Calculated properties

Bi2Mg2Sr in P-3m1 was studied in GGA-PBEsol, where its heat of formation equals -0.62 eV atom⁻¹.
Ag3Pt in Pm-3m was studied in GGA-PBE, where its density of states within about 0.2 eV of the Fermi energy equals 0.329 states/eV per atom and its average Fermi velocity equals 8.660 10⁵ m/s.
Within SevenNet-l3i5 (machine-learned potential), rock-salt lanthanum arsenide in Fm-3m ((001) plane strained biaxially by +4.5%, remaining dimensions unchanged) is found to have a strain energy of 54.15 meV/atom and an average in-plane normal stress (+ tensile, − compressive) of 5.792 GPa.
NbTaLi8K2O10 in P1 ((010) in-plane biaxial strain of +1.6%) was studied in SevenNet-0 (machine-learned potential), where its average volume per atom equals 11.7 Å³ per atom.
Zn2MgS3 in Cc (under +3.6% shear between [001] and [010]) was studied in DFT-LDA, where its calculated bandgap energy equals 2.39 eV.
Within rev-vdW-DF2, HgBr in P63mc (remark: doubtful) is found to have a density of states within about 0.2 eV of the Fermi energy of 0.478 states/eV per atom and an average Fermi velocity of 3.372 10⁵ m/s.
Within PET-OMat-S (machine-learned potential), La2TiFeO6 in Fm-3m is found to have a shear modulus (VRH average) of 74.60 GPa, a Hill Young's modulus EH of 192.2 GPa, a C11 of 274.9 GPa, a C12 of 89.56 GPa, a C44 of 64.50 GPa and a Poisson's ratio (Voigt–Reuss–Hill average) of 0.288.
Mo3Ag in Pm-3n was studied in EAM (force field), where its average volume per atom equals 16.6 Å³ per atom.
Within GGA-PBEsol, a 2D sheet of ReMoS4 (strained +1.5% along both in-plane axes) is found to have a WF of 4.51 eV.
Within PW91, PbPdS2 in Imma (at 8 GPa) is found to have an average volume per atom of 19.7 Å³ per atom.
CuNi6Co in P4/mmm was studied in GGA-PBEsol, where its density of states within about 0.2 eV of the Fermi energy equals 1.171 states/eV per atom, its spin polarization P close to the Fermi level equals -71.81 % and its maximum spin magnetic moment on a single atom equals 1.828 Bohr magnetons.
Fe2Se3O9 in P6_3/m (+3% strain applied along the [0001] axis) was studied in GGA-PBEsol (remark: not the ground state), where its average volume per atom equals 14.4 Å³ per atom. When unstrained Fe2Se3O9 (P63/m) is measured, the volume is 14.04 Å³/atom (293 K, diffraction).
Nb3TiO8 in Immm was studied in PW91, where its density of states within about 0.4 eV of the Fermi energy equals 0.434 states/eV per atom.
zinc-blende boron phosphide was studied in TASK, where its effective mass of electrons equals 0.29 m_0. As measured, BP (F-43m) has an electron mass of 0.67 m_e (zincblende, 300 K).
ordered Sn0.3Si0.7 in R3m was studied in GFN1-xTB (tight binding), where its average volume per atom equals 25.0 Å³ per atom.
Within PET-OMAD-S (machine-learned potential), indium(III) phosphide in P-6m2 is found to have a bulk modulus B of 70 GPa. When InP (cubic, F-43m) is measured, the bulk modulus is 71 GPa.
Within PET-OMat-S (machine-learned potential), BiCoMn in Pnma is found to have a heat of formation of 0.32 eV atom⁻¹.
Within PBE+U, Ti2SnPb3O9 in P4/mmm is found to have an average volume per atom of 13.1 Å³ per atom.
Within GGA-PBEsol, HfTiO4 in P-4m2 (on the lattice of HfZrO4) is found to have a lowest zone-center optical phonon frequency (negative if imaginary) of -164.9 cm-1, a mean electronic dielectric constant ε∞ of 6.853, a directionally averaged long-wavelength refractive index of 2.618 and a birefringence Δn (ne − no) of -0.374. In experiments on HfTiO4 (orthorhombic, Pbcn), the refractive index is 2.08 (film, at 550 nm, as deposited, XPS Hf:Ti 0.48:0.52).
6H-ZnS in P63mc (-0.8% biaxial strain in the (0001) plane) was studied in HSE06@PBE, where its calculated min. direct gap equals 3.442 eV. When unstrained ZnS (6H, P63mc) is measured, the band gap is 3.84 eV.
Al2LuLaO6 in R3 was studied in optB88-vdW, where its effective mass of electrons equals 1.45 m_0.
Within PBE0@PBE, ordered Ge2.5Si0.5N4 in I-4 ((001) in-plane biaxial strain of -1.2%) is found to have a calculated bandgap energy of 4.61 eV.
Within BLYP, TaNb2VO8 in P2/m (+2% strain applied along the [100] axis) (remark: doubtful) is found to have a density of states within about 0.4 eV of the Fermi energy of 0.439 states/eV per atom, a spin polarization P close to the Fermi level of 34.46 % and a maximum spin magnetic moment on a single atom of 1.738 Bohr magnetons.
HfSnZn2O6 in R3 was studied in MACE-MPA-0 (machine-learned potential) (remark: without LO-TO splitting), where its highest-frequency Γ mode without LO–TO splitting equals 703 cm-1.
Within PBE+D3(BJ), 2H-tungsten diselenide in P6_3/mmc ((0001) in-plane biaxial strain of -2.25%) is found to have a lowest zone-center optical phonon frequency (negative if imaginary) of 28.19 cm-1.
ScNbC2 in R-3m (-3% biaxial strain in the (11-20) plane, other dimensions held) was studied in PET-OMat-S (machine-learned potential), where its strain energy equals 38.41 meV/atom and its average in-plane normal stress (+ tensile, − compressive) equals -18.38 GPa.
GeCr4O7 in P6_3 was studied in PBE+U, where its heat of formation equals -2.05 eV atom⁻¹.
ordered Sn0.5Ge0.5 in I-4m2 (+2.4% strain applied along the [110] axis) was studied in GGA-PBEsol, where its calculated bandgap energy equals 0.00 eV.
Within PBE0@PBE, Sn2CdZnO6 in Cm (-2.25% strain applied along the [001] axis) is found to have a calculated bandgap energy of 3.21 eV.
Within GGA-PBE, FePtGe2 in P21 (-1.2% biaxial strain in the (001) plane) is found to have a calculated bandgap energy of 0.00 eV.
Within r2SCAN meta-GGA, ZrHfMg4O8 in C2/m is found to have an average volume per atom of 11.8 Å³ per atom.
NbZrHfN3 in P3m1 was studied in SevenNet-0 (machine-learned potential), where its average volume per atom equals 11.7 Å³ per atom.